Simulation summary

[GGA-PBEsol] Heusler TiFe2Sn (Fm-3m), -1.5% biaxial strain in the (001) plane: volume = 13.0 Å³/atom; vs experiment: unstrained TiFe2Sn (Fm-3m): volume 14.01 Å³/atom (diffraction)
[GGA-PBE] Ru₂PtNi (P3m1, trigonal): volume = 13.7 Å³/atom
[CHGNet 0.3.0 (machine-learned potential)] VNbSe₄ (Cmmm, orthorhombic), ε_biax = +2% in the (001) plane: volume = 23.0 Å³/atom
[DFT-LDA] KH₃F₄ (R3̄c, rhombohedral), uniaxial [11̄00] strain of +4.5% (remark: doubtful: it relaxed to a cell whose proportions differ from the given one's by over 8%): volume = 10.3 Å³/atom; vs experiment: unstrained KH3F4 (R-3c): volume 11.86 Å³/atom (diffraction)
[GGA-PBE] Cs2SnPbCl6 (P4/mmm), -2% biaxial strain in the (001) plane: volume = 34.6 Å³/atom
[SevenNet-l3i5 (machine-learned potential)] Ta₂O₅ (tantalum pentoxide) (Pmm2, orthorhombic), ε_biax = +0.8% in the (001) plane (remark: doubtful): volume = 12.9 Å³/atom; vs experiment: unstrained Ta2O5 (Pmmm): volume 12.73 Å³/atom (diffraction)
[MACE-MPA-0 (machine-learned potential)] B11 ZrAg (P4/nmm) (remark: doubtful: it relaxed to a cell whose proportions differ from the given one's by over 8%): volume = 20.1 Å³/atom; vs experiment: volume 19.85 Å³/atom (diffraction)
[GGA-PBE] K₅NaSe₃ (P6̄2m, hexagonal), at a pressure of 6 GPa: volume = 27.9 Å³/atom
[GGA-PBEsol] Ni₄AgCuSn₂ (P4/mmm, tetragonal), uniaxial [100] strain of -0.5%: volume = 13.5 Å³/atom
[rev-vdW-DF2] ZrSSe (P3̄m1, trigonal), at a pressure of 2 GPa: volume = 22.5 Å³/atom
[PET-OMat-S (machine-learned potential)] NaLaHf₂O₆ (I4̄2m, tetragonal): volume = 13.5 Å³/atom
[PET-OMat-S (machine-learned potential)] ZrSi₃C₂Ge₂ (R3m, rhombohedral), at a pressure of 8 GPa: volume = 14.3 Å³/atom